Calculated properties

NaIn$_2$Sb in P2$_1$2$_1$2$_1$, #19 by DFT-r2SCAN → cell volume per atom 30 Å³ per atom
B$_2$O$_3$ in Aea2, #41, no spin by DFT-r2SCAN → cell volume per atom 7 Å³ per atom; vs expt.: B2O3 (P3121): volume 9.05 Å³/atom (diffraction)
W$_2$Cl$_7$ in P4$_2$/mmc, #131 by r2SCAN+U+rVV10 → cell volume per atom 27 Å³ per atom
Nb$_7$B$_6$C$_3$ in Cmmm, #65 by DFT-PBE → cell volume per atom 11 Å³ per atom; vs expt.: volume 10.53 Å³/atom (diffraction)
MnNi$_3$ in P6$_3$/mmc, #194 by DFT-r2SCAN → cell volume per atom 11 Å³ per atom; vs expt.: MnNi3 (Pm-3m): volume 11.60 Å³/atom (diffraction)
Zr$_2$FeSb$_2$ in Pmn2$_1$, #31 by DFT-r2SCAN → cell volume per atom 22 Å³ per atom
SrCaGe in Pnma, #62 by DFT-r2SCAN → cell volume per atom 31 Å³ per atom; vs expt.: volume 30.77 Å³/atom (diffraction)
B8Se12S3I6 in P21/m by DFT-r2SCAN → cell volume per atom 31 Å³ per atom